Calculated properties

[PET-OMat-S (machine-learned potential)] yttrium hexaboride (Pm-3m) (remark: without LO-TO splitting): highest-frequency Γ mode without LO–TO splitting = 1337 1/cm
[r2SCAN] PbZnS2 (Pmn21): hole conductivity effective mass (directional harmonic mean) = 0.897 m_0
[PBEsol+SOC] V2Co3 (I4/mmm), at p = 8 GPa: net spin moment = 0.37 μB per atom
[MACE-MPA-0+D3(BJ) (machine-learned potential)] POFCl2 (P21/c), at 6 GPa (remark: without LO-TO splitting): highest-frequency Γ mode without LO–TO splitting = 1270 1/cm
[BEEF-vdW] NbCrCo (Imma): volume per atom = 13.3 Å3/atom
[LDA] ordered Ti2Se0.5S0.5 (P-6m2), same cell size and shape as Hf4SeS (remark: doubtful: the average over energy may be far from the value at the Fermi level itself, and can even change the other way): average DOS within approximately ±0.2 eV of the Fermi level = 0.974 states/eV per atom
[LDA] ordered Mg0.4Zn0.6S0.2Se0.8 (Cm): E_form = -0.91 eV per atom
[HSE06] Rb4RuO4 (C2/m), +2.25% shear strain between [100] and [010]: maximum local spin moment = 1.143 μ_B, total energy per atom referenced to zero strain = 0.229 meV atom⁻¹, shear stress τ = 0.150 GPa
[PBEsol] β-brass (CuZn): volume per atom = 12.3 Å3/atom; vs measured: volume 12.77 Å³/atom (diffraction)
[optB88-vdW] TiNbGe (P4/nmm): volume per atom = 16.6 Å3/atom
[mBEEF] K2Na2OSe (P4mm), -0.8% biaxial strain in the (100) plane: volume per atom = 22.1 Å3/atom
[r2SCAN] TaSi (P213): E_form = -0.46 eV per atom